Calculated properties

Crystal; Symmetry; Case; Method; Remark; Result; observed
Na3Sr3Sb2Bi; P-62m, #189; -; DFT (LDA); -; calculated smallest direct gap 0.762 eV; -
Sr3Bi2Te6; R-3m, #166; -; HSEsol; -; calculated smallest direct gap 0.966 eV; -
AgBiSiSe4; I-4; -; DFT-HSE06; -; "calculated smallest direct gap 1.971 eV; hole effective mass mh* harmonically averaged over directions 0.491 m0"; -
Ba2BiBr; R-3m; -3% biaxial strain in the (0001) plane, other dimensions held; DD-RSH-CAM; -; calculated smallest direct gap 1.454 eV; -
Rb2AgLuF6; Fm-3m; -; rSCAN; -; calculated smallest direct gap 3.510 eV; -
SiGeC2; P3m1; at 4 GPa; r²SCAN0; -; calculated smallest direct gap 5.316 eV; -
scandium sesquiselenide; Fddd, #70; +3% uniaxial strain along [001]; HSE12s; -; calculated smallest direct gap 1.512 eV; unstrained Sc2Se3 (Fddd): band gap 2.13 eV
ordered AlAs0.875Sb0.125; I-42m, #121; -; evGW0@r²SCAN; -; calculated smallest direct gap 2.066 eV; -
C6H12N2PdS4; P-1, #2; at 1.5 GPa; DD-r²SCANH; -; calculated smallest direct gap 4.461 eV; -
C2I4O2Pt2; C2/c, #15; +1.6% biaxial strain in the (010) plane, other dimensions held; sX-LDA; -; calculated smallest direct gap 2.149 eV; -
Pb2Sn2MgCdS6; C2, #5; on the lattice of Pb2Sn2MgCdSe6; DFT-HSE06; doubtful: a control may not isolate what it is meant to, or may not be quite as described; calculated smallest direct gap 1.545 eV; -
CsSbN2; Fd-3m, #227; at 4 GPa; LC-ωPBE; -; calculated smallest direct gap 7.731 eV; -
C11H17NO3; P1, #1; +0.75% uniaxial strain along [001]; HSE06+D3(BJ); -; calculated smallest direct gap 5.661 eV; -
tin(II) oxide; I4/m, #87; +2.4% biaxial strain in the (100) plane, other dimensions held; DFT-HSE06; -; calculated smallest direct gap 2.148 eV; unstrained SnO (P4/nmm): smallest direct gap 2.27 eV
C10H10Cl4N2Pt; C2/m, #12; at 3 GPa; HSE06+D3(BJ); -; calculated smallest direct gap 2.171 eV; -
Ruddlesden–Popper Sr3Ti2O7; I4/mmm, #139; -3% biaxial strain in the (110) plane; DFT-HSE06; -; calculated smallest direct gap 3.635 eV; -
C10O10Re2; C2/c, #15; -; r²SCAN+rVV10; -; calculated smallest direct gap 3.163 eV; -
BaCaSbH; P63mc; -; evGW0@PBEsol; -; calculated smallest direct gap 2.639 eV; -
indium pyrosilicate; P2_1/c, #14; on the lattice of Y2Si2O7; DFT-PBEsol; -; calculated smallest direct gap 2.165 eV; -
ruthenium tetraoxide; C2/c, #15; +2% biaxial strain in the (001) plane, other dimensions held; rev-vdW-DF2; -; calculated smallest direct gap 2.422 eV; -
Cs6O2ClBr; Cmmm; on the lattice of Rb6O2ClBr; WC; -; calculated smallest direct gap 0.960 eV; -
In6P4SbAs; C222, #21; -; GW (G0W0@r²SCAN); -; calculated smallest direct gap 0.717 eV; -
Li2CuTaS4; Pc, #7; -; DFT-PBEsol; -; calculated smallest direct gap 1.655 eV; -
ZrMo2Se8; P-3m1, #164; -; HSE03+SOC; -; "calculated smallest direct gap 0.545 eV; hole effective mass mh* harmonically averaged over directions 0.492 m0"; -
NbOBrI2; C2/m; +1% biaxial strain in the (010) plane; DFT-r2SCAN; -; calculated smallest direct gap 0.883 eV; -
Cu2Ga2Se2TeS; P1, #1; -; DFT-HSE06; -; calculated smallest direct gap 1.465 eV; -
PbGe2SSe2; Imm2, #44; at 2 GPa; r²SCANh; -; "calculated smallest direct gap 0.604 eV; optical transition energy (median) 3.009 eV"; -
CsAlS2; C2/c, #15; on the lattice of CsAlSe2; RS-DDH; -; calculated smallest direct gap 5.216 eV; -
lead metastannate; R-3, #148; -; DFT-HSE06; -; "calculated smallest direct gap 4.218 eV; optical transition energy (median) 7.527 eV"; PbSnO3 (Fd-3m): band gap 2.8 eV (powder, UV-vis diffuse reflectance)
xenon; Fm-3m, #225; -; DFT (LDA); -; calculated smallest direct gap 5.807 eV; Xe (fcc, Fm-3m): band gap 9.3 eV
K4OBr2; I4/mmm; -; HSE06@PBE; -; calculated smallest direct gap 2.482 eV; -
Mg2SnSi2O8; C2/m, #12; -; evGW0@r²SCAN; -; calculated smallest direct gap 6.919 eV; -